* ZrSSe [P2$_1$/m], +1.5% biaxial strain in the (100) plane: DFT-LDA strain energy E$_s$ 4.434 meV per atom, direction-averaged in-plane stress σ$_{ip}$ (positive for tension) 2.122 GPa
* low-pressure Mg$_3$BN$_3$: SOGGA volume 12.3 A^3/atom [measured: volume 12.46 Å³/atom (diffraction)]